First-principles data

AgH₂N (P4₂/ncm) was studied in optB88-vdW, where its volume per atom equals 9.4 A^3/atom.

Within PBE+D3(BJ), wurtzite MgSe is found to have a volume per atom of 25.8 A^3/atom.

Within rev-vdW-DF2, CaTiO3 (P4mm) is found to have a volume per atom of 11.8 A^3/atom. Experiment gives CaTiO3 (Pnma) a volume of 11.18 Å³/atom (diffraction).

Ge₃Sn (P3m1) was studied in PBEsol, where its volume per atom equals 25.7 A^3/atom.

Ta2O5 (Pmmn) (-0.75% biaxial strain in the (100) plane) was studied in SevenNet-0+D3(BJ) (machine-learned potential), where its volume per atom equals 13.9 A^3/atom. When unstrained Ta2O5 (Pmmm) is measured, the volume is 12.73 Å³/atom (diffraction).

Sb4S3Te3 (C2/m) (+2% biaxial strain in the (001) plane) was studied in LDA, where its volume per atom equals 28.9 A^3/atom.

HfZrSnO6 (P3m1) was studied in PBE, where its volume per atom equals 11.2 A^3/atom.

Within PET-MAD-S 1.6 (machine-learned potential), CdAs (Pbca) is found to have a volume per atom of 23.9 A^3/atom.